First-principles data

SCAN run on ordered In0.375Ga0.625Se0.625S0.375 [P3m1, #156], at 1 GPa finished: theoretical band gap = 1.14 eV
PBEsol run on Fe7Pd9 [I4/mmm, #139], +1% biaxial strain in the (110) plane, other dimensions held (remark: not the ground state) finished: mean distance to the nearest neighbour = 2.612 Å, shortest distance from Pd to its first shell of neighbours = 2.592 Å, longest distance from Pd to its first shell of neighbours = 2.796 Å
PBE0 run on aluminum telluride [Imm2, #44] finished: theoretical band gap = 2.47 eV; vs experiment: Al2Te3 (hexagonal, P63mc): band gap 2.3 eV
PET-MAD-S 1.6 (machine-learned potential) run on Rb2PtF5 [P4/mmm, #123] finished: elastic constant C44 = 7.80 GPa, Poisson's ratio (Hill average) = 0.284, longitudinal speed of sound in a polycrystal = 3.044 km/s, transverse speed of sound in a polycrystal = 1.671 km/s, elastic Debye temperature = 205.8 K
BEEF-vdW run on SnMo2Se4Te2 [Cm, #8] finished: density of states within about 0.2 eV of the Fermi level = 0.329 states/eV per atom
PBEsol run on Ba2Ag2Te2Se [C2/m, #12] (remark: without LO-TO splitting) finished: highest zone-center phonon frequency = 171 cm-1
PBEsol run on CuCrO2 [P63/mmc], -0.75% biaxial strain in the (0001) plane finished: net magnetic moment = 0.75 μB/atom
rVV10 run on SnPbCd2Br4I4 [P-1], +2.25% biaxial strain in the (100) plane, other dimensions held finished: mean electron effective mass = 0.34 m_e
r2SCAN run on copper cadmium germanium sulfide [Fmm2, #42] finished: theoretical band gap = 0.77 eV; vs experiment: Cu2CdGeS4 (orthorhombic wurtzite-like, Pmn21): band gap 2.05 eV (quoted from earlier experiment)
SCAN run on MnTiSb2 [P-3m1, #164] finished: density of states within about 0.2 eV of the Fermi level = 0.413 states/eV per atom, mean Fermi velocity = 4.493 10⁵ m/s, spin polarisation near the Fermi level = 2.71 %, largest spin moment on one atom = 3.897 μB
optB88-vdW run on Sc2AuIn [P4/mmm, #123] finished: density of states within about 0.2 eV of the Fermi level = 0.778 states/eV per atom, mean Fermi velocity = 3.397 10⁵ m/s
PBEsol run on Ta3Cr2Rh [P4/mmm, #123] finished: density of states within about 0.2 eV of the Fermi level = 0.685 states/eV per atom
HSE06 run on TaAl [Pm-3m] finished: formation energy = 0.09 eV/atom; vs experiment: TaAl (phase not stated): formation enthalpy -19.2 kcal/mol (298 K)
PBEsol run on BeMnTe2 [I-42d, #122] finished: volume = 25.3 Å³/atom
PBEsol run on Zr3Co2In3 [P-62m, #189] finished: formation energy = -0.41 eV/atom
LDA run on 1T-titanium diselenide [P-3m1, #164] finished: reflectance at 589 nm = 29.19 %, refractive index at 589 nm = 2.228, extinction coefficient at 589 nm = 1.472, refractive index at 193 nm = 1.056, extinction coefficient at 193 nm = 1.444; vs experiment: refractive index 5.92
r2SCAN run on lutetium disilicide [I41/amd, #141] finished: density = 7.027 g/cm³, mean distance to the nearest neighbour = 2.540 Å, lattice constant a = 3.817 Å, lattice constant c = 15.00 Å, mean distance from the Lu site to its 12 nearest neighbours = 3.031 Å; vs experiment: LuSi2 (phase not stated): density 7.81 g/cm³ (X-ray density)
LDA run on CeTeF [P4/nmm, #129] (remark: doubtful: it includes the strain energy of another functional's geometry) finished: formation energy = -2.57 eV/atom
MACE-MPA-0 (machine-learned potential) run on CrAlF6 [Fm-3m] finished: longitudinal speed of sound in a polycrystal = 8.219 km/s, transverse speed of sound in a polycrystal = 4.772 km/s, elastic Debye temperature = 663.4 K
r2SCAN run on Mn [Im-3m], at 10 GPa finished: density of states within about 0.2 eV of the Fermi level = 1.734 states/eV per atom, mean Fermi velocity = 2.602 10⁵ m/s, spin polarisation near the Fermi level = 78.09 %, largest spin moment on one atom = 1.260 μB; vs experiment: Mn (α (A12), I-43m) at ambient pressure: ordered moment 0.5 μB (for Mn, 24g1 site)
PBEsol run on TiIrRhAl [I-4m2, #119] (remark: without LO-TO splitting) finished: highest zone-center phonon frequency = 336 cm-1
PBEsol+DMFT run on TiCrP [P-62m, #189] finished: largest lasting moment of a d shell in the paramagnet = 0.255 μB, largest instantaneous moment of a d shell = 1.922 μB, mass enhancement of the quasiparticles = 1.277
PBEsol run on Cu3AuS2 [R32] finished: mean electron effective mass = 0.55 m_e
BEEF-vdW run on CaRh5 [P6/mmm] finished: formation energy = -0.08 eV/atom